HSEsol gives a 2D slab of BiSbSTe$_2$ an electron affinity of 4.4 eV.
Measurements on unstrained CsBr (CsCl type, Pm-3m) find a band gap of 7.3 eV (mostly low-temperature values). TPSS gives cesium bromide [Pm$\bar{3}$m] (on the lattice of TlBr) a calculated smallest direct gap of 4.596 eV.
PBEsol gives BaCu2S2 [I4/mmm] (+1% uniaxial strain along [100]) an energy relative to the unstrained cell of 0.648 meV/atom and a uniaxial stress, positive in tension of 1.223 GPa.
LDA predicts that Al$_4$P$_3$As [I$\bar{4}$2m] (-1% biaxial strain in the (001) plane) has a volume of 20 Å³/atom.
When VN (Fm-3m) is measured, the Debye temperature is 420 K (B1, calorimetric, computed per mole of metal atoms, not per mole of all atoms, low-temperature specific heat). PBEsol predicts that rock salt vanadium nitride [Fm$\bar{3}$m] has a longitudinal speed of sound in a polycrystal of 9.502 km/s, a transverse speed of sound in a polycrystal of 5.208 km/s and an elastic Debye temperature of 848.2 K.
PBE predicts that RuNi$_3$Si$_4$ [Pm] has a density of states within about 0.2 eV of the Fermi level of 0.227 states/eV per atom.
Experimentally, MgF2 (P42/mnm) has an optical gap of 11.8 eV (single crystal, approximate one-photon absorption edge). HSE06@PBE gives MgF2 [Imma] (started as C2/m) a calculated smallest direct gap of 8.635 eV.
PBEsol predicts that Ti$_6$VC$_2$N$_5$ [R3m] (+1% biaxial strain in the (0001) plane) has a density of states within about 0.4 eV of the Fermi level of 0.397 states/eV per atom, an energy relative to the unstrained cell of 3.341 meV/atom and a mean in-plane stress, positive in tension of 5.788 GPa.
When GaTe (C2/m) is measured, the band gap is 1.66 eV (298 K). PBE+D3 predicts that gallium telluride [P6$_3$mc] (remark: doubtful: the gap is so narrow that the bands may be crossed or inverted) has a calculated band gap of 0.1 eV.
PBEsol predicts that a 2D slab of Sn$_3$Ge$_5$S$_4$Se$_4$ (+1% biaxial strain in its plane) has a mean electron effective mass of 0.18 m_e.
SevenNet-l3i5 (machine-learned potential) predicts that Mn2Fe2Co [Cm] (+1.2% biaxial strain in the (001) plane) has a volume of 11 Å³/atom.
LDA predicts that W3MoS5Se3 [Pm] (at 6 GPa) has a hole mass (harmonic mean over directions) of 0.647 m_e.
HSE06@PBE gives SnGeO$_4$ [Cmmm] a calculated smallest direct gap of 2.348 eV.
HSE06@PBE gives MgY$_2$Te$_4$ [P$\bar{6}$m2] (+1% biaxial strain in the (0001) plane) a calculated smallest direct gap of 1.946 eV.
LAK predicts that Pb$_4$SnSe$_5$ [I4/mmm] (+2% biaxial strain in the (001) plane, other dimensions held) has a calculated band gap of 0.8 eV.
PBE+D3(BJ) predicts that Ga$_5$Al$_3$Se$_6$S$_2$ [P3m1] has a calculated band gap of 1.0 eV.
r²SCAN predicts that SiSn [Amm2] has a density of states within about 0.2 eV of the Fermi level of 0.356 states/eV per atom.
PBEsol gives Ru2Ni6GeSi3 [Pm] a volume of 11 Å³/atom.
PBE predicts that bct indium (+3.6% biaxial strain in the (001) plane, other dimensions held) has a mean distance to the nearest neighbour of 3.425 Å.
As measured, unstrained AgCl (Fm-3m) has a smallest direct gap of 5.1 eV (roughly, at an unstated temperature, from the absorption edge). rSCAN gives rock salt silver chloride (-0.75% uniaxial strain along [110]) a calculated smallest direct gap of 3.654 eV.
PBEsol predicts that TiSi$_3$O$_8$ [P$\bar{4}$m2] (Pmm2 order) has a volume of 19 Å³/atom.
As measured, HfTaC2 (alloy, Fm-3m) has a Young's modulus of 523.8 GPa. PBEsol gives HfTaC$_2$ [P4/mmm] a density of states within about 0.2 eV of the Fermi level of 0.267 states/eV per atom, a mean Fermi velocity of 8.006 10⁵ m/s, a shear modulus (Hill average) of 216.0 GPa, a Young's modulus (Hill average) of 522.8 GPa, an elastic constant C11 of 570.6 GPa and an elastic constant C12 of 202.9 GPa.
PW91 predicts that SiPdGe [P4/nmm] has a density of states within about 0.2 eV of the Fermi level of 0.444 states/eV per atom.
PBE predicts that K$_2$ZnZrO$_4$ [F$\bar{4}$3m] has a formation energy of -2.0 eV/atom.
GLLB-SC gives GaAl$_2$InO$_6$ [R3] a mean electron effective mass of 0.36 m_e.
PBEsol gives V$_4$AlC$_3$ MAX phase (+4.5% biaxial strain in the (0001) plane, other dimensions held) a density of states within about 0.4 eV of the Fermi level of 0.570 states/eV per atom.
SevenNet-l3i5 (machine-learned potential) gives Mn$_3$Fe$_9$Co$_4$ [Pmmm] (+0.75% uniaxial strain along [001]) an energy relative to the unstrained cell of 0.077 meV/atom and a uniaxial stress, positive in tension of 0.288 GPa.
PBEsol predicts that RuNbO$_4$ [Cmmm] has a net magnetic moment of 0.1 μB/atom.
PBEsol gives Ti$_3$CrMo$_2$N$_6$ [P$\bar{6}$] (+1.5% biaxial strain in the (0001) plane) a net magnetic moment of 0.0 μB/atom.
PBEsol gives La$_2$ScAlO$_6$ [P4/mcc] a mean electron effective mass of 0.67 m_e.
HSEsol gives NaLiTe2 [P63/mmc] a calculated band gap of 0.6 eV.
Experimentally, BaZrO3 (Pm-3m) at ambient pressure has a volume of 14.73 Å³/atom (diffraction). rigid-ion Morse (force field) gives cubic barium zirconate (at 8 GPa, started as R3m) a volume of 14 Å³/atom.